Calculated properties

* B1 lithium chloride, at p = 7.5 GPa: PET-OMAD-S (machine-learned potential) bulk elastic modulus 67 GPa [measured: LiCl (Fm-3m) at ambient pressure: bulk modulus = 31.9 GPa (piston volume)]
* TiAl2 (Cmcm, #63): PET-OMAD-S (machine-learned potential) bulk elastic modulus 98 GPa
* α-scandium: PBEsol direction-averaged ρλ 8.695 10⁻¹⁶ Ω m², basal-plane ρλ 13.58 10⁻¹⁶ Ω m², out-of-plane (c-axis) ρλ product 5.057 10⁻¹⁶ Ω m², ν_H 0.250, longitudinal wave velocity of the polycrystalline aggregate 5.720 km s⁻¹, transverse sound velocity v_t of the polycrystalline aggregate 3.302 km s⁻¹ [measured: Poisson's ratio = 0.268 (single crystal, Hill average of measured single-crystal constants), longitudinal speed of sound = 5.57 km/s, transverse speed of sound = 3.07 km/s]
* ScPd2Al (Fm-3m, #225), at the lattice parameters of ScAg2Al: PBEsol average nearest-neighbor distance 2.819 Å, mean distance between the palladium site and the 8 closest atoms 2.819 Å
* 3R-CuRhO2: PET-OMAD-S (machine-learned potential) lowest zone-center optical phonon frequency (negative if imaginary) 128.0 cm⁻¹
* full-Heusler VFe2Ga: PBEsol crystal density 8.582 g/cm³, average nearest-neighbor distance 2.444 Å, lattice parameter a 5.645 Å, mean distance between the gallium site and the 8 closest atoms 2.444 Å [measured: a = 5.77 Å]
* HfZr3N4 (P-6m2, #187): PBEsol (remark: without LO-TO splitting) highest optical phonon frequency at Γ 650 cm⁻¹
* LaAgSb2 (P4/nmm, #129), at p = 8 GPa: PBEsol cell volume per atom 23 Å^3/atom
* rhombohedral sodium azide, R-3m before relaxation: PET-OMat-S (machine-learned potential) polycrystalline shear modulus in the Voigt-Reuss-Hill approximation 7.99 GPa, aggregate Young's modulus Y (VRH) 21.61 GPa, C11 33.67 GPa, C12 8.15 GPa, C13 19.22 GPa, C33 90.73 GPa
* AgPt (P-3m1, #164), at the lattice parameters of AgAl: LDA mean density of states in a window of roughly ±0.2 eV centred on E_F 0.834 states/eV per atom
* cubic zinc(II) sulfide: CHGNet 0.3.0 (machine-learned potential) cell volume per atom 20 Å^3/atom [measured: volume = 19.84 Å³/atom (diffraction)]
* B2 RuTi (Pm-3m): PW91 ΔE_f -0.8 eV/atom [measured: formation enthalpy = -154 kJ/mol, or -0.798 eV per atom (by calorimetry)]